HSE06 gives La$_3$In$_3$Sc$_2$O$_{12}$ in R3 a theoretical band-gap energy of 3.96 eV.
GGA-PBEsol gives Zr$_8$Au$_4$ZnHg$_3$ in Immm a theoretical band-gap energy of 0.00 eV.
DD-RSH-CAM gives BeZn$_3$S$_4$ in P$\bar{4}$3m a theoretical band-gap energy of 4.67 eV.
HSE06 predicts that a (010) slab of Ti$_4$W in P2$_1$/m (thickness t = 9.1 Å) has a theoretical band-gap energy of 0.00 eV.
When bulk YTaO4 (phase not stated) is measured, the optical gap is 5.1 eV (absorbance spectrum). HSE06 predicts that a (110) slab of YTaO$_4$ in I4$_1$md (thickness t = 12.2 Å) has a theoretical band-gap energy of 5.11 eV.
HSE06 gives a (110) film of CdZnS2 (about 10 Å thick ({21-30} on the underlying hexagonal axes)) a theoretical band-gap energy of 2.80 eV.
GGA-PBEsol gives Fe$_2$Pt$_4$Pd$_3$ in C2/m a theoretical band-gap energy of 0.00 eV.
optB88-vdW gives a (001) slab of KGaSe$_2$ in C2/c (thickness t = 16.1 Å) a theoretical band-gap energy of 2.50 eV.
When Ag2CdSiS4 (Pmn21) is measured, the band gap is 2.56 eV (powder, diffuse reflectance). HSE06 predicts that wurtz-stannite Ag$_2$CdSiS$_4$ has a theoretical band-gap energy of 2.24 eV.
HSE06 gives a (11$\bar{2}$0) slab of LiLuTe$_2$ in R$\bar{3}$m (thickness t = 14.7 Å) a theoretical band-gap energy of 1.78 eV.
HSE12 predicts that a (100) slab of Fe$_3$Al$_2$B$_2$ in Cmmm (thickness t = 4.3 Å) has a theoretical band-gap energy of 0.00 eV.
HSE06 predicts that a (11$\bar{2}$0) slab of InAl$_3$N$_2$As$_2$ in P3m1 (thickness t = 5.5 Å) has a theoretical band-gap energy of 1.30 eV.
HSE06 predicts that SrBi$_2$ZrO$_6$ in R3 has a theoretical band-gap energy of 4.31 eV.
GGA-PBEsol gives a (001) slab of Ti$_3$Zn$_2$O in P4$_1$32 (thickness t = 10.1 Å) a theoretical band-gap energy of 0.00 eV.
HISS predicts that the (110) surface of ZrTiCoPd in P4mm (6.3 Å film) has a theoretical band-gap energy of 0.00 eV.
HISS predicts that a (010) film of CaPb2Te3 (about 10 Å thick) has a theoretical band-gap energy of 1.61 eV.
MS2 gives Cs$_2$K$_2$CdP$_2$ in R$\bar{3}$m a theoretical band-gap energy of 1.05 eV.
HSE06 gives the (10-10) surface of Pt3Bi4Te2 in P31m (6.1 Å film) a theoretical band-gap energy of 0.00 eV.
As measured, Cu2HgSnS4 (I-42m) has an optical gap of 0.9 eV (at an unstated temperature). HSE06 predicts that stannite Cu$_2$HgSnS$_4$ has a theoretical band-gap energy of 0.85 eV.
GGA-PBEsol gives Hf3ZrP3O in Imma a theoretical band-gap energy of 0.00 eV.
HSE06 predicts that Mg$_2$ZnCoF$_8$ in P$\bar{1}$ has a theoretical band-gap energy of 5.27 eV.
GGA-PBEsol gives MgLaAgIn in F-43m a theoretical band-gap energy of 0.00 eV.
HSE12s predicts that the (100) surface of Y2Rh2Zn in C2/c (14.3 Å film) has a theoretical band-gap energy of 0.00 eV.
HSE06 gives a (100) slab of Zn$_2$Ge$_3$O$_8$ in C2/m (thickness t = 9.6 Å) a theoretical band-gap energy of 4.55 eV.
GGA-PBEsol predicts that Ti6SiC2N2 in C2/m has a theoretical band-gap energy of 0.00 eV.
HSE06 gives CuHg$_2$GaTe$_4$ in I$\bar{4}$2m a theoretical band-gap energy of 0.52 eV.
HSE06 predicts that the (010) surface of Pb2CdSe2Te in Immm (9.1 Å film) has a theoretical band-gap energy of 0.88 eV.
WC gives a (110) slab of L21 HoAu$_2$In (thickness t = 4.9 Å) a theoretical band-gap energy of 0.00 eV.
HSE06 predicts that a (001) slab of PtCu$_2$ in I4$_1$/amd (thickness t = 5.6 Å) has a theoretical band-gap energy of 0.00 eV.
r²SCAN predicts that a (110) slab of TiWN in I4$_1$md (thickness t = 4.5 Å) has a theoretical band-gap energy of 0.00 eV.
LDA predicts that an isolated sheet of MoReS$_3$Se in P2/m (1L nanosheet) has a theoretical band-gap energy of 0.00 eV.
r²SCAN+rVV10 predicts that Ru$_5$Rh in C2/m has a theoretical band-gap energy of 0.00 eV.